Simulation summary

According to AM05, Al5NiPt (R3m, rhombohedral) has a near-Fermi-level density of states (DOS, window half-width ≈ 0.2 eV) of 0.397 states/eV per atom.
At the PBEsol level, alpha-MoB2 (P6/mmm) (on the lattice of TaB2) shows a near-Fermi-level density of states (DOS, window half-width ≈ 0.2 eV) of 0.531 states/eV per atom and a mean Fermi speed of 6.086 10⁵ m/s.
At the r²SCAN level, BP2Sc (P-3m1, trigonal) (2.5 GPa) shows a near-Fermi-level density of states (DOS, window half-width ≈ 0.2 eV) of 0.237 states/eV per atom.
According to LDA, AlBi4CaMn2 (Pmm2, orthorhombic) (keeping the CaMgMn2Bi4 lattice) (remark: doubtful) has a near-Fermi-level density of states (DOS, window half-width ≈ 0.2 eV) of 0.721 states/eV per atom.
At the PBE level, AlGaNSb (Pmm2, orthorhombic) (remark: doubtful) shows a near-Fermi-level density of states (DOS, window half-width ≈ 0.2 eV) of 0.315 states/eV per atom.
According to PBEsol, Au (Im-3m, cubic) has a near-Fermi-level density of states (DOS, window half-width ≈ 0.2 eV) of 0.296 states/eV per atom and a mean Fermi speed of 13.59 10⁵ m/s.
According to PBEsol, CHf2N3Nb2 (R-3m, rhombohedral) has a near-Fermi-level density of states (DOS, window half-width ≈ 0.2 eV) of 0.341 states/eV per atom.
According to PBE+D3(BJ), S3SeV2 (P3m1, trigonal) has a near-Fermi-level density of states (DOS, window half-width ≈ 0.2 eV) of 0.467 states/eV per atom, a spin polarization near the Fermi level of -26.74 % and a maximum site-projected spin moment of 0.746 μB.
According to PBEsol, HgMnS2 (P3m1, trigonal) (keeping the CdHgS2 lattice) (remark: doubtful) has a near-Fermi-level density of states (DOS, window half-width ≈ 0.2 eV) of 0.023 states/eV per atom and a spin polarization near the Fermi level of 50.65 %.
At the WC level, Nb (Im-3m) shows a near-Fermi-level density of states (DOS, window half-width ≈ 0.2 eV) of 1.505 states/eV per atom, a mean Fermi speed of 5.641 10⁵ m/s, a Drude plasma energy ħω_p averaged over directions of 9.368 eV and a directionally averaged resistivity–mean free path product of 3.854 10⁻¹⁶ Ω m². As measured, Nb (Im-3m) has a plasma energy of 7.91 eV (from infrared Drude fit, optical) and a product of resistivity and mean free path of 3.72 10⁻¹⁶ Ω m² (the material constant of Mayadas et al.).
According to PW91, Au2CuSn (C2/m, monoclinic) (0.5 GPa) has a near-Fermi-level density of states (DOS, window half-width ≈ 0.2 eV) of 0.261 states/eV per atom and a mean Fermi speed of 9.332 10⁵ m/s.
According to RPBE+D3, As2BeCe2Te (P-6m2, hexagonal) (1.5 GPa) (remark: doubtful) has a near-Fermi-level density of states (DOS, window half-width ≈ 0.2 eV) of 1.936 states/eV per atom and a spin polarization near the Fermi level of 97.82 %.
According to revPBE, rock-salt ZrN (Fm-3m) has a near-Fermi-level density of states (DOS, window half-width ≈ 0.2 eV) of 0.332 states/eV per atom and a mean Fermi speed of 10.19 10⁵ m/s.
According to WC, Fe (Im-3m) (started as Fmmm) has a near-Fermi-level density of states (DOS, window half-width ≈ 0.2 eV) of 0.943 states/eV per atom, a mean Fermi speed of 4.360 10⁵ m/s, a spin polarization near the Fermi level of 38.99 % and a maximum site-projected spin moment of 2.052 μB. Experiment gives it an ordered moment of 2.2 μB (for Fe, polarized neutron diffraction).
At the PBEsol level, Pb2W (P6222, hexagonal) shows a near-Fermi-level density of states (DOS, window half-width ≈ 0.2 eV) of 0.690 states/eV per atom.
According to LDA (VWN)+SOC, AuSb2 (Fm-3m) (on the lattice of AuGa2) has a near-Fermi-level density of states (DOS, window half-width ≈ 0.2 eV) of 0.414 states/eV per atom.
According to LAK, AgCuAu (I4mm) (at 16 GPa) has a near-Fermi-level density of states (DOS, window half-width ≈ 0.2 eV) of 0.259 states/eV per atom and a mean Fermi speed of 11.70 10⁵ m/s.
According to PBE, RuIrGeSi (P4mm) (+0.5% biaxial strain in the (001) plane) has a near-Fermi-level density of states (DOS, window half-width ≈ 0.2 eV) of 0.539 states/eV per atom, a mean Fermi speed of 4.419 10⁵ m/s, an elastic strain energy of 0.854 meV atom⁻¹ and an average in-plane stress (σ_xx + σ_yy)/2 (tensile > 0) of 1.454 GPa.
According to r2SCAN+SOC, GePt2Si (Pmc21, orthorhombic) has a near-Fermi-level density of states (DOS, window half-width ≈ 0.2 eV) of 0.240 states/eV per atom.
According to PBE, HfZrCN (R3m) has a near-Fermi-level density of states (DOS, window half-width ≈ 0.2 eV) of 0.235 states/eV per atom and a mean Fermi speed of 8.697 10⁵ m/s.
At the r²SCAN level, AuMn3Zn2 (Cmmm, orthorhombic) shows a near-Fermi-level density of states (DOS, window half-width ≈ 0.2 eV) of 0.403 states/eV per atom, a spin polarization near the Fermi level of -25.90 % and a maximum site-projected spin moment of 3.966 μB.
According to PBEsol, Al2Sn2Sr3 (Immm, orthorhombic) has a near-Fermi-level density of states (DOS, window half-width ≈ 0.2 eV) of 0.316 states/eV per atom.
According to PBE, AlFe3GeMo3 (Pm, monoclinic) (+2.4% biaxial strain parallel to (010)) has a near-Fermi-level density of states (DOS, window half-width ≈ 0.2 eV) of 0.723 states/eV per atom, a spin polarization near the Fermi level of -4.49 %, a maximum site-projected spin moment of 2.240 μB, an elastic strain energy of 13.96 meV atom⁻¹ and an average in-plane stress (σ_xx + σ_yy)/2 (tensile > 0) of 6.678 GPa.
At the AM05 level, NiPd (P-6m2, hexagonal) shows a near-Fermi-level density of states (DOS, window half-width ≈ 0.2 eV) of 1.940 states/eV per atom, a mean Fermi speed of 2.058 10⁵ m/s, a spin polarization near the Fermi level of -81.61 % and a maximum site-projected spin moment of 0.815 μB.
According to MS2, Ca2Cl2CuO2 (I4/mmm, tetragonal) has a near-Fermi-level density of states (DOS, window half-width ≈ 0.2 eV) of 0.109 states/eV per atom.
According to PBEsol, Co2FeNi (P4/mmm, tetragonal) has a near-Fermi-level density of states (DOS, window half-width ≈ 0.2 eV) of 0.909 states/eV per atom, a spin polarization near the Fermi level of -57.66 % and a maximum site-projected spin moment of 2.599 μB.
According to LDA, C2HfTi (P4/mmm, tetragonal) has a near-Fermi-level density of states (DOS, window half-width ≈ 0.2 eV) of 0.151 states/eV per atom and a mean Fermi speed of 5.302 10⁵ m/s.
At the r²SCAN level, Ir3Pb2Se2 (R-3m) shows a near-Fermi-level density of states (DOS, window half-width ≈ 0.2 eV) of 0.268 states/eV per atom, a G_Hill of 44.80 GPa, a modulus of elasticity (Hill average) of 115.9 GPa, a single-crystal elastic constant C11 of 184.4 GPa, a single-crystal elastic constant C12 of 81.71 GPa and a single-crystal elastic constant C13 of 61.31 GPa.
According to PBE, Ce3In (Pm-3m, cubic) has a near-Fermi-level density of states (DOS, window half-width ≈ 0.2 eV) of 2.952 states/eV per atom, a mean Fermi speed of 1.403 10⁵ m/s, a spin polarization near the Fermi level of 31.74 % and a maximum site-projected spin moment of 0.563 μB.
According to LDA, rock-salt NSc (Fm-3m, cubic) (-1.2% strain applied along the [110] axis) has a near-Fermi-level density of states (DOS, window half-width ≈ 0.2 eV) of 0.037 states/eV per atom, an elastic strain energy of 2.189 meV atom⁻¹ and a uniaxial stress (+ tensile, − compressive) of -5.131 GPa.
At the r²SCAN level, GeRu2Si (P4/mmm, tetragonal) (+2% biaxial strain parallel to (110)) shows a near-Fermi-level density of states (DOS, window half-width ≈ 0.2 eV) of 0.159 states/eV per atom, a mean Fermi speed of 7.803 10⁵ m/s, an elastic strain energy of 10.79 meV atom⁻¹ and an average in-plane stress (σ_xx + σ_yy)/2 (tensile > 0) of 6.358 GPa.
According to LDA (VWN), Fe2Ni3Pt3 (P4mm, tetragonal) (+2% biaxial strain parallel to (001)) has a near-Fermi-level density of states (DOS, window half-width ≈ 0.2 eV) of 1.000 states/eV per atom, a spin polarization near the Fermi level of -51.30 % and a maximum site-projected spin moment of 2.967 μB.